Simulation summary

| compound | space group | case | functional | remark | result | observed |
|---|---|---|---|---|---|---|
| Eu₃S₄ | I4̄3d, No. 220 | - | rev-vdW-DF2 | - | heat of formation -2.10 eV per atom | - |
| N₆H₂₄Sb₄S₃O₁₂F₁₂ | P3, No. 143 | - | revPBE | it relaxed far from the starting structure | a-axis length 20.335 Å; lattice parameter c 7.246 Å | a = 16.993, c = 7.514 Å (trigonal, single crystal, 153 K, X-ray diffraction) |
| TiMgLa₂O₆ | P2₁/c, No. 14 | - | rev-vdW-DF2 | - | mean atomic volume 12.2 Å³ per atom | volume 12.10 Å³/atom (diffraction) |
| CaB₆ | Pm3̄m, No. 221 | - | r2SCAN+rVV10 | - | second-order elastic constant C33 458 GPa; second-order elastic constant C44 45.8 GPa; second-order elastic constant C66 45.8 GPa | - |
| BiCu3O2(SeO3)2Cl | Pmmn | - | r2SCAN+U+rVV10, corrected for spin-orbit coupling | - | calculated E_gap 1.81 eV | - |
| rutile MgF₂ | - | - | BLYP | - | mean atomic volume 11.5 Å³ per atom | volume 10.88 Å³/atom (diffraction) |
| B20 FeGe | - | - | LAK | - | mean atomic volume 14.2 Å³ per atom | volume 12.89 Å³/atom (diffraction) |
| KVO3 | Pbcm | - | HSE | - | calculated E_gap 4.79 eV | band gap 3.1 eV (powder, 295 K, diffuse reflectance) |
| ScPd | Pm-3m | - | r2SCANh | - | mean atomic volume 17.8 Å³ per atom | volume 17.69 Å³/atom (diffraction) |
| CoPS₃ | C2/m, No. 12 | - | vdW-DF-cx | - | spin moment at the Co site 0.00 μB | ordered moment 3.5 μB (monoclinic layered, single crystal, for Co, 10 K, single-crystal neutron diffraction) |
| CuHo₂BaO₅ | Pnma, No. 62 | - | r2SCAN+D3 | 4f moments left out | spin moment at the Cu site 0.63 μB | - |
| α-Na₂B₄O₇ | - | - | r2SCAN+D3 | - | calculated lowest direct bandgap 5.35 eV | - |
| huntite-type YAl₃B₄O₁₂ | - | - | DFT-LDA | - | speed of sound for longitudinal waves 9.20 km/s; shear sound velocity 4.74 km/s; θ_Debye 755 K | Debye temperature 820 K (calorimetric, approximate, from specific heat at 1.5-25 K) |
| Co₃S₄ | Fd3̄m, No. 227 | - | r²SCAN | - | mean atomic volume 15.1 Å³ per atom | volume 14.91 Å³/atom (diffraction) |
| K3NaSn3Se8 | P4/nbm | - | revPBE | - | a-axis length 8.665 Å; lattice parameter c 14.108 Å | - |
| Ta₄Ba₅O₁₅ | P3̄m1, No. 164 | at the r2SCAN+rVV10 geometry | r²SCAN | of the electrons alone, at long wavelengths | index of refraction (n) 2.10; linear birefringence 0.110 | - |